Ga4InAs3Sb2(010) surface (Cm, No. 8), 8.4 Å slab by LDA → computed E_g^dir 0.977 eV
Ba4Zn2AsPBi2 (Cm) by PBEsol → energy of mixing ΔE_mix (reference states: Ba2ZnAsBi and Ba2ZnPBi, both in space group Ima2) -0.268 meV per atom
CuCrS2 (R3m), neutral S vacancy (4-fold site), 28-atom cell, from the pure elements by PET-OMat-S (machine-learned potential) → formation energy E_f 3.49 eV
HfGeO4(100) surface (I-4m2, No. 119), 5.8 Å slab by PBE → mean nearest-neighbor separation 1.873 angstrom, separation of the film's two opposite outermost atomic planes 4.665 angstrom, min. internuclear distance 1.754 angstrom
wurtzite-derived MoZn3N4 by PBEsol → V/N 11.9 A^3/atom; vs experiment: volume = 12.33 Å³/atom (295 K, diffraction)
intermetallic Au2AgSn(001) surface (Cmcm, No. 63), 9.9 Å slab by r2SCAN+D3(BJ) → computed band gap 0.00 eV
Pt, neutral interstitial N (N_i), 27-atom supercell, elemental reference states by r2SCAN → formation energy E_f 2.35 eV
SnSSe, two-dimensional structure by PBE → computed largest spacing between adjacent energy levels near the Fermi level 0.956 eV, computed ε(lowest unoccupied) − ε(highest occupied) 0.956 eV
tetragonal scheelite VBiO4 by PBE → mean nearest-neighbor separation 1.859 angstrom, a-axis lattice constant 5.171 angstrom, lattice constant c 11.77 angstrom, mean interatomic distance between bismuth and its 8 nearest neighbouring atoms 2.479 angstrom; vs experiment: a = 5.147, c = 11.722 Å (tetragonal scheelite type)
LaAu3 (P63/mmc), (0001) surface, 9.4 Å film by vdW-DF-cx → WF 3.69 eV
ilmenite-type MgGeO3, neutral vacancy on the O sublattice (VO), 40-atom supercell, elemental reference states by WC (remark: doubtful: it includes the strain energy of another functional's geometry) → formation energy E_f 4.81 eV
intermetallic FeCoPd (Imm2, No. 44), neutral Fe antisite on the Co site (FeCo), 27-atom supercell, elemental reference states by PBEsol → formation energy E_f -0.01 eV
ZnGeN2(11-20) surface (R3m, No. 160), 9.7 Å slab by LDA+U → EA 5.45 eV
intermetallic PdAuSn8(010) surface (C222, No. 21), 5.8 Å slab by PET-MAD-S 1.6 (machine-learned potential) → surface energy σ 0.34 J/m2
hafnium rhenium silicide HfReSi (P-62m, No. 189) by PBEsol → density of states within about 0.2 eV of the Fermi energy 0.262 states/eV per atom
HfGeSi4N8 (Pm, No. 6) by GFN1-xTB (tight binding) (remark: doubtful) → m_e* 3.16 mₑ
WSeTe, two-dimensional structure by PBEsol (remark: doubtful) → ionization energy 5.33 eV
scandium indium nitride Sc4InN5 (I4/mmm, No. 139), (110) facet, 4.5 Å slab by PET-OMat-S (machine-learned potential) → surface energy σ 0.99 J/m2
Sn4P4IBr3 (P1) by rev-vdW-DF2 → m_e* 0.33 mₑ
Li4GeO4 (Cmcm, No. 63), neutral vacancy on the Ge sublattice (VGe), 36-atom supercell, elemental reference states by SevenNet-l3i5 (machine-learned potential) → formation energy E_f 11.98 eV
InI (Cmcm) by MACE-MPA-0 (machine-learned potential) → V/N 40.1 A^3/atom; vs experiment: volume = 37.35 Å³/atom (diffraction)
SiGe3O8 (P3m1, No. 156) by PBEsol → density 2.541 g/cc, mean nearest-neighbor separation 1.685 angstrom, a-axis lattice constant 5.565 angstrom, lattice constant c 9.114 angstrom, mean interatomic distance between silicon and its 4 nearest neighbouring atoms 1.629 angstrom, mean interatomic distance between germanium and its 4 nearest neighbouring atoms 1.732 angstrom
GeSe2(110) surface (I-42d, No. 122), 6.4 Å slab by LDA → EA 4.50 eV
zinc chloride ZnCl2 (R-3m, No. 166), two-dimensional structure, 2 monolayers by LDA → computed band gap 4.11 eV